Simulation summary

When Tb3TiBi5 (P63/mcm) is calculated with r2SCAN+rVV10, the volume is 26.9 Å³ per atom.
When PtB (R-3m) is calculated with GGA-PBE, the volume is 11.8 Å³ per atom. In the lab, PtB (P63/mmc) shows a volume of 9.91 Å³/atom (diffraction).
We ran GGA-PBE on YZr<sub>2</sub>Cu<sub>4</sub>Si<sub>4</sub> (Immm) and found that its volume is 15.7 Å³ per atom.
When Na<sub>2</sub>CoTeO<sub>6</sub> (R3) is calculated with r2SCAN+U, the volume is 11.8 Å³ per atom.
When TlAlTe<sub>2</sub> (I-42d) is calculated with r2SCAN+rVV10, the volume is 33.7 Å³ per atom.
We ran r²SCAN on Ni<sub>4</sub>Sb (I4/m) and found that its volume is 12.1 Å³ per atom.
We ran HSE on CsLuS<sub>2</sub> (I-42d) and found that its volume is 36.9 Å³ per atom.
We ran r2SCAN+rVV10 on RbAuCl3 (C2/m) (no spin) and found that its volume is 28.1 Å³ per atom.
When SrBeSi<sub>2</sub>N<sub>4</sub> (R3) is calculated with r²SCAN, the volume is 12.0 Å³ per atom.
We ran r2SCAN+rVV10 on PtBi<sub>4</sub> (P4/nbm) and found that its volume is 28.0 Å³ per atom.
When PrMg<sub>5</sub>Pt<sub>2</sub> (Immm) is calculated with r²SCAN, the volume is 21.5 Å³ per atom.
We ran r²SCAN on MnFeNi<sub>2</sub>Sb<sub>2</sub> (P-4m2) and found that its volume is 16.9 Å³ per atom.
When Eu2GaO4 (I4/mmm) is calculated with r2SCAN+rVV10, the volume is 12.6 Å³ per atom.
We ran r2SCAN+rVV10 on 3R-WSe<sub>2</sub> and found that its volume is 20.7 Å³ per atom. Experiment gives WSe2 (P63/mmc) a volume of 20.15 Å³/atom (diffraction).
We ran r2SCAN+U on Na3AgFe2O6 (P-3m1) and found that its volume is 11.1 Å³ per atom.
When Rb<sub>2</sub>HfF<sub>6</sub> (I4/m) is calculated with HSE, the volume is 23.5 Å³ per atom. Experiment gives Rb2HfF6 (P-3m1) a volume of 17.43 Å³/atom (diffraction).
We ran r2SCAN+rVV10 on Sc<sub>3</sub>SbSe<sub>6</sub> (C2/m) and found that its volume is 25.4 Å³ per atom.
When BiCl3 (Pnma) is calculated with GGA-PBE, the volume is 32.4 Å³ per atom. As measured, BiCl3 (Pna21) has a volume of 27.58 Å³/atom (diffraction).
When Gd<sub>2</sub>CdPb<sub>2</sub> (P4/mbm) is calculated with r²SCAN, the volume is 28.2 Å³ per atom.
We ran GGA-PBE on UOs<sub>2</sub>Si<sub>2</sub> (I4/mmm) and found that its volume is 16.6 Å³ per atom.
We ran r2SCAN+rVV10 on BaCaTe2 (I41/amd) and found that its volume is 37.9 Å³ per atom.
We ran r²SCAN on LiAcGeO<sub>4</sub> (I-4) and found that its volume is 13.9 Å³ per atom.
When LuGaF<sub>6</sub> (Fm-3m) is calculated with r2SCAN0, the volume is 15.9 Å³ per atom.
When TeO<sub>2</sub> (P-42<sub>1</sub>m) is calculated with r2SCAN+rVV10, the volume is 16.9 Å³ per atom. When TeO2 (P41212) is measured, the volume is 14.70 Å³/atom (diffraction).
When Ir<sub>3</sub>PbBi<sub>2</sub> (P6/mmm) is calculated with r²SCAN, the volume is 22.1 Å³ per atom.
When Li<sub>7</sub>Ca<sub>2</sub>N (P2/m) is calculated with r2SCAN+rVV10, the volume is 22.1 Å³ per atom.
When Li<sub>4</sub>In (I4/m) is calculated with r²SCAN, the volume is 18.8 Å³ per atom.
When VMoN2 (P63/mmc) is calculated with r²SCAN, the volume is 9.5 Å³ per atom.
When TmCrTeO<sub>6</sub> (P-31c) is calculated with r2SCAN+rVV10, the volume is 11.8 Å³ per atom.
We ran r2SCAN+rVV10 on CsTaB<sub>2</sub>O<sub>6</sub> (Pmn2<sub>1</sub>) and found that its volume is 14.4 Å³ per atom. As measured, it has a volume of 14.41 Å³/atom (diffraction).
When LuHfTaO<sub>6</sub> (Cm) is calculated with r²SCAN, the volume is 11.6 Å³ per atom.
When Mn<sub>3</sub>ReO<sub>6</sub> (P2<sub>1</sub>/c) is calculated with r2SCAN+U, the volume is 11.0 Å³ per atom.